CuO4Y2 [I4/mmm], at 8 GPa by PET-OMat-S (machine-learned potential) → volume 11.9 Å³/atom
SSeTe4Zn6 [P3] by r²SCAN → volume 25.9 Å³/atom
Co2RhRu [P3m1] by LDA → volume 11.8 Å³/atom
Si5Sn [P31m] by GFN1-xTB (tight binding) → volume 23.3 Å³/atom
CoNi2PtSi4 [Pm] by PET-OMat-S (machine-learned potential) → volume 12.9 Å³/atom
Cs2GeI6 [Fm-3m] by SevenNet-0 (machine-learned potential) → volume 45.4 Å³/atom
O4SZn2 [P2/c], under biaxial strain of +1.5% in the (001) plane by LDA → volume 13.5 Å³/atom
Ag2Se [Pn-3m] by PBEsol → volume 30.2 Å³/atom; vs observed: Ag2Se (P212121): volume = 19.80 Å³/atom (diffraction)
BaTiO3 [Amm2], -0.5% biaxial strain in the (001) plane by rigid-ion Morse (force field) (remark: doubtful) → volume 12.7 Å³/atom; vs observed: unstrained BaTiO3 (Amm2): volume = 12.85 Å³/atom (diffraction)
RuCo2PdSi8 [P4/mmm], at 4 GPa by PET-OMAD-S (machine-learned potential) → volume 13.5 Å³/atom
Ti2CO2 [I-4m2] by MACE-MPA-0+D3(BJ) (machine-learned potential) (remark: doubtful: it relaxed to a cell whose proportions differ from the given one's by over 8%) → volume 11.9 Å³/atom
NOZr2 [R-3m], at 7.5 GPa by SevenNet-l3i5 (machine-learned potential) → volume 11.9 Å³/atom
MoRh [R-3m] by PBEsol → volume 14.4 Å³/atom
As2LaRu3 [P6/mmm], under biaxial strain of +1.6% in the (0001) plane by MACE-MPA-0 (machine-learned potential) → volume 18.2 Å³/atom
AlSn3V12 [Pmmm], at 20 GPa by r²SCAN → volume 13.4 Å³/atom
BiSbSeTe2 [Cm], -0.8% [100] uniaxial strain by PBE+D3(BJ) → volume 30.7 Å³/atom
moissanite-6H (CSi) by PBEsol → volume 10.3 Å³/atom; vs observed: volume = 10.36 Å³/atom (6-layer polytype, diffraction)
Ni2GaBi [Pmn21] by PBE → volume 16.3 Å³/atom
N4Nb2TaZr [P4/mmm] by PBEsol → volume 10.8 Å³/atom
ordered Sn0.5Ge0.5O2 [Cmmm], under biaxial strain of +2% in the (001) plane by PBEsol → volume 11.1 Å³/atom
Ge5HfN8 [I-4] by PBEsol → volume 11.9 Å³/atom
normal spinel CoGa2O4 by PBEsol (remark: not the ground state) → volume 10.3 Å³/atom
MoPdTe4 [P-3m1], at 2 GPa by LDA → volume 23.7 Å³/atom
ordered AlP0.8As0.2 [I-4], +1.2% [001] uniaxial strain by GFN1-xTB (tight binding) → volume 21.5 Å³/atom